{"formula": "CsLi2Cl3", "sg": "Cmcm", "xc": "MACE-MPA-0+D3(BJ) (machine-learned potential)", "V/N [Å3/atom]": 26.3}
{"formula": "Al2SiO5(001) slab", "sg": "Cmcm", "case": "film 9.1 angstroms in thickness", "xc": "PBEsol", "theoretical VBM–CBM gap [eV]": 5.07, "experiment": "bulk Al2SiO5 (Pnma): band gap 9.1 eV (single crystal, XPS valence edge plus core-level electron energy loss onset)"}
{"formula": "BiSbSTe2(010) slab", "sg": "Pm", "case": "film 14.7 angstroms in thickness", "xc": "PBEsol", "E_vac − E_VBM [eV]": 4.87}
{"formula": "CaY2TeSe3", "sg": "Pm", "xc": "PBEsol", "heat of formation [eV per atom]": -1.81}
{"formula": "WHfS2Te2", "sg": "P-6m2", "case": "neutral Te on the S site, 24 atoms/cell", "xc": "rev-vdW-DF2", "average outward movement of the atoms coordinating the defect site [Å]": 0.116, "maximum host-atom displacement [Å]": 0.144}
{"formula": "IrPd2NiGe2(001) slab", "sg": "P-4m2", "case": "film 6.4 angstroms in thickness", "xc": "PBE", "near-Fermi-level density of states (DOS, window half-width ≈ 0.2 eV) [states/eV per atom]": 0.698}
{"formula": "manganese bismuth(11-20) slab", "sg": "P63/mmc", "case": "film 6.5 angstroms in thickness", "xc": "LDA", "workfunction [eV]": 4.32}
{"formula": "LuSc2F9", "sg": "Cmmm", "case": "neutral F vacancy (site 3 of 4), 24 atoms/cell", "xc": "PBEsol", "total magnetic moment per cell [μ_B]": 1, "maximum local spin moment [μ_B]": 0.126}
{"formula": "Nb3MoCN2", "sg": "I4mm", "xc": "r2SCAN", "V/N [Å3/atom]": 11.9}
{"formula": "titanium nitride(110) slab", "case": "film 9.0 angstroms in thickness", "xc": "PBEsol", "workfunction [eV]": 3.15, "experiment": "TiN (Fm-3m): work function 4.6 eV"}
{"formula": "silver chloride(10-10) slab", "sg": "P63mc", "case": "film 7.3 angstroms in thickness", "xc": "PBE", "E_vac − E_VBM [eV]": 6.14, "experiment": "AgCl (Fm-3m): ionisation energy 6 eV (photoemission threshold)"}
{"formula": "copper diphosphide", "sg": "P21/c", "case": "neutral P vacancy (5-fold site), in the phosphorus-rich limit, using a cell of 24 atoms", "xc": "r2SCAN", "defect formation enthalpy ΔHf [eV]": 2.32}
{"formula": "ZnBi", "sg": "Pbca", "case": "Pb-for-Bi substitution, 6.25% Pb doping", "xc": "PBE", "remark": "doubtful", "near-Fermi-level density of states (DOS, window half-width ≈ 0.4 eV) [states/eV per atom]": 0.167}
{"formula": "Pt5SSe7Te2", "sg": "Cm", "xc": "PBE+D3(BJ)", "heat of formation [eV per atom]": -0.38}
{"formula": "Mg2GeSiO6", "sg": "R3", "case": "In-for-Si substitution, site fraction 1/4", "xc": "r2SCAN", "total magnetic moment per cell [μ_B]": 1, "maximum local spin moment [μ_B]": 0.086}
{"formula": "Lu2Si3N4O3(100) slab", "sg": "P-421m", "case": "film 7.6 angstroms in thickness", "xc": "PBEsol", "remark": "doubtful: it includes the strain energy of another functional's geometry", "surface energy [J m⁻²]": 2.51}
{"formula": "Al3InP4", "sg": "P-43m", "case": "neutral P vacancy, 32 atoms/cell", "xc": "PBEsol", "average outward movement of the atoms coordinating the defect site [Å]": -0.200, "maximum host-atom displacement [Å]": 0.781}
{"formula": "orthorhombic platinum silicide(010) slab", "case": "film 3.6 angstroms in thickness", "xc": "LDA", "near-Fermi-level density of states (DOS, window half-width ≈ 0.2 eV) [states/eV per atom]": 0.641}
{"formula": "Lu2TaNbO8", "sg": "P2", "case": "neutral O vacancy (site 1 of 4), relative to the pure elements, supercell of 24 atoms", "xc": "PBE", "defect formation enthalpy ΔHf [eV]": 5.74}
{"formula": "1T-hafnium disulfide", "case": "free-standing 2D crystal, 2L", "xc": "PBE", "electron effective mass [m0]": 0.41}
{"formula": "alpha-quartz germanium dioxide", "sg": "P3121", "xc": "PBE", "heat of formation [eV per atom]": -1.57, "experiment": "formation enthalpy -550 kJ/mol (298 K, thermochemical tables)"}
{"formula": "In3NP2", "sg": "P3m1", "case": "(11-20) surface, 5.9 Å film", "xc": "r2SCAN", "mean NN distance [Å]": 2.321, "distance between the top and bottom atomic planes of the slab [Å]": 4.707, "closest atom–atom distance [Å]": 2.073}
{"formula": "WMoTe4", "sg": "Cm", "case": "free-standing 2D crystal, 4L", "xc": "HSE06", "theoretical lowest direct band-gap energy E_dir [eV]": 1.286}
{"formula": "In2AsSb", "sg": "P3m1", "case": "neutral native Sb interstitial, relative to the pure elements, supercell of 36 atoms", "xc": "LDA", "remark": "doubtful: it includes the strain energy of another functional's geometry", "defect formation enthalpy ΔHf [eV]": 2.25}
{"formula": "GaAl2Sb3", "sg": "P3m1", "case": "(11-20) surface, 4.3 Å film", "xc": "r2SCAN+rVV10", "remark": "doubtful: it includes the strain energy of another functional's geometry", "surface energy [J m⁻²]": 0.61}
{"formula": "Mg2SnSiN4", "sg": "I-4", "xc": "SCAN", "theoretical VBM–CBM gap [eV]": 2.42}
{"formula": "Ta2NbGe6", "sg": "C222", "xc": "PBEsol", "cell length a [Å]": 4.940, "lattice constant b [Å]": 8.560, "length of lattice vector c [Å]": 6.743, "density [g/cm^3]": 10.37, "mean NN distance [Å]": 2.655, "closest atom–atom distance [Å]": 2.649}
{"formula": "ZnGePAs", "sg": "R3m", "case": "(11-20) surface, 4.0 Å film", "xc": "PBE", "theoretical lowest direct band-gap energy E_dir [eV]": 1.220}
{"formula": "W2CrMoO12", "sg": "Pmm2", "xc": "WC", "remark": "doubtful", "hole effective mass mh* harmonically averaged over directions [m0]": 1.586}
{"formula": "GeSiO4(001) slab", "sg": "P2/c", "case": "film 7.0 angstroms in thickness", "xc": "r2SCAN", "E_vac − E_VBM [eV]": 7.62}
{"formula": "BYNO", "sg": "Fm-3m", "xc": "MACE-MPA-0 (machine-learned potential)", "heat of formation [eV per atom]": -3.19}
{"formula": "CdTl2In2As4Se", "sg": "R3m", "xc": "MACE-MPA-0+D3(BJ) (machine-learned potential)", "V/N [Å3/atom]": 29.5}